Computed values

## Ag2PdNiO4 [P2/m, #10], (001)-plane biaxial strain: +2%
DFT-r2SCAN results
remark: without LO-TO splitting
highest-frequency Γ mode without LO–TO splitting: 627 1/cm

## AgHg2LuSe2S2 [Cm]
DFT-r2SCAN results
enthalpy of formation: -0.75 eV/atom

## 2H-Ag
SevenNet-0 (machine-learned potential) results
atomic volume: 18.1 Å3/atom
lab value: volume = 17.81 Å³/atom (diffraction)

## Mo3Co [Immm, #71]
LDA+SOC results
calculated energy band gap: 0.00 eV

## CdZn3Be2S4Te2 [P1, #1]
PET-MAD-S 1.6+D3(BJ) (machine-learned potential) results
enthalpy of formation: -0.84 eV/atom

## NaK2N9 [C2/m, #12]
DFT-HSE06 results
calculated energy band gap: 5.53 eV

## Na2RbCsSe2 [P4mm, #99]
DFT-PBEsol results
calculated energy band gap: 1.96 eV

## CuPd2Sc [I4/mmm, #139]
DFT-r2SCAN results
remark: doubtful
free-carrier plasma energy in the c direction: 6.139 eV

## Sb2OSe2 [Cmc21, #36]
DFT-r2SCAN results
atomic volume: 23.9 Å3/atom

## InMgBr2Cl [P4/mmm, #123]
DFT (LDA) results
average electron effective mass: 0.28 m₀

## Ti2InC [R3m, #160]
HSE12 results
atomic volume: 14.8 Å3/atom

## Rh2Zn7 [P-31m, #162]
r2SCAN+SOC results
atomic volume: 13.9 Å3/atom

## Zn4CaTe5 [I-4m2, #119]
TASK results
calculated energy band gap: 2.53 eV

## Ta2TiC2 [Immm, #71]
r2SCAN+rVV10 results
atomic volume: 12.6 Å3/atom

## HfTiWSi6 [P2]
PBEsol+DMFT results
largest persistent d-electron local moment in the paramagnet: 0.000 Bohr magnetons
maximum short-time (τ = 0) d-shell moment: 1.629 Bohr magnetons
QP mass enhancement: 1.039

## Rh2SrB2N [I4/mmm, #139], pressure: 5 GPa
HSEsol results
lowest zone-centre optic mode frequency (negative when imaginary): 135.0 1/cm

## A15 HgTi3 [Pm-3n, #223]
DFT-HSE06 results
remark: without LO-TO splitting
highest-frequency Γ mode without LO–TO splitting: 352 1/cm

## WReS4 [P-6m2]
r2SCAN+D3(BJ) results
atomic volume: 17.9 Å3/atom

## SnZrNbSe6 [R3, #146]
optB86b-vdW results
remark: doubtful: it includes the strain energy of another functional's geometry
enthalpy of formation: -0.80 eV/atom

## Cs3PO2S2 [Imm2, #44]
PET-OMat-S (machine-learned potential) results
remark: without LO-TO splitting
highest-frequency Γ mode without LO–TO splitting: 1011 1/cm

## SnLa2BaO6 [R3, #146]
DFT-r2SCAN results
remark: without LO-TO splitting
highest-frequency Γ mode without LO–TO splitting: 568 1/cm

## InAl2S3 [C2/m]
HSE06+D3(BJ) results
remark: without LO-TO splitting
highest-frequency Γ mode without LO–TO splitting: 493 1/cm

## SrH2PbO2BrCl [Cm, #8]
DFT-HSE06 results
calculated energy band gap: 4.46 eV

## orthorhombic ScLaO3 [Pnma, #62], uniaxial strain ∥ [010]: -1.2%
r2SCAN+D3(BJ)-ATM results
lowest zone-centre optic mode frequency (negative when imaginary): 92.52 1/cm
mean high-frequency relative permittivity: 4.638
polarization-averaged long-wavelength refractive index: 2.154
lab value: ScLaO3 (Pnma): refractive index = 2.15 (film, ellipsometry at 400 nm)

## ScAgO2 [P63/mmc, #194]
AM05 results
remark: doubtful: it includes the strain energy of another functional's geometry
enthalpy of formation: -2.33 eV/atom

## GaLiS2 [I-42d, #122]
DFT-HSE06 results
calculated energy band gap: 4.25 eV
lab value: GaLiS2 (Pna21): band gap = 4.15 eV

## BaAu2Sn2 [I4/mmm]
PET-OMAD-S (machine-learned potential) results
lowest zone-centre optic mode frequency (negative when imaginary): 52.08 1/cm

## AlB3N4 [Cm, #8], uniaxial strain ∥ [100]: +1.6%
r2SCAN+rVV10 results
longest B bond length in the first coordination shell: 1.475 angstrom
average lateral strain: -0.086 %

## CdSrRb2Cl6 [Fm-3m, #225]
LC-ωPBE results
calculated lowest direct bandgap: 11.21 eV

## Ag4ZrTe3S [Cm]
DFT-r2SCAN results
atomic volume: 28.6 Å3/atom

## Cu2SrGeS2Se2 [C2, #5]
PET-OMat-S (machine-learned potential) results
lowest zone-centre optic mode frequency (negative when imaginary): 47.52 1/cm

## Ag2SbTe [P-6m2, #187]
MACE-MPA-0 (machine-learned potential) results
lowest zone-centre optic mode frequency (negative when imaginary): 55.42 1/cm